Calculated properties

Calculations on a Ti3PbO7(10-1) slab (C2/c, No. 15) with r²SCAN yield a surface energy per unit area of 0.73 J/m2.
With r2SCAN+rVV10, we obtain for Nb20Cs4S41 (P3m1, No. 156) a mass density of 4.08 g/cm3, an energy above the convex hull of competing phases of 5 meV/atom, a crystal binding energy relative to isolated atoms of 5.39 eV atom⁻¹ and a Fermi-level density of states of 0.25 per eV per atom.
Calculations on Bi2MgCdZnI12 (P312) with r²SCAN yield a magnetic moment per atom of 0.00 μ_B/atom.
Calculations on an Al7ScO12(001) slab (Pc, No. 7) with r²SCAN yield a surface energy per unit area of 1.73 J/m2.
When TiO2 (anatase, I41/amd) is measured, the hole mass is 0.8 m_e (298 K). Calculations on TiO2 (Pbcn, No. 60) with r2SCAN, averaged at 300 K, over all directions yield an average hole effective mass of 3.53 m_0.
With r2SCANh, we obtain for Sr3BaTe2Se2 (R-3m, No. 166) a ΔEf of -2.23 eV atom⁻¹.
Calculations on a Si3O6S(11-1) slab (P2_1, No. 4) with r²SCAN (remark: perhaps lowered by a distortion) yield a surface energy per unit area of 1.60 J/m2.
Calculations on Ir3La3CsSi10 (Amm2, No. 38) with r²SCAN yield an atomic volume of 20.2 Å3/atom.
With r²SCAN, we obtain for Ta2TiC2 (C2/c, No. 15) a bulk modulus of 233 GPa.
Experiment gives Y2O3 (Ia-3) a shear modulus of 66.3 GPa (single crystal, 295 K, Brillouin spectroscopy). Experiment gives Y2O3 (bixbyite, Ia-3) a Young's modulus of 175 GPa. Calculations on Y2O3 (R-3c, No. 167) with GGA-PBEsol yield a shear modulus of elasticity of 64 GPa and a Young's modulus of 169 GPa.
With HSE, we obtain for Ca2BCN (Cmcm, No. 63) a calculated electronic band gap of 2.42 eV.
With r2SCAN+U, we obtain for GeW9O30 (P-1, No. 2) (remark: the magnetic order is undecided) a magnetic moment per atom of 0.05 μ_B/atom.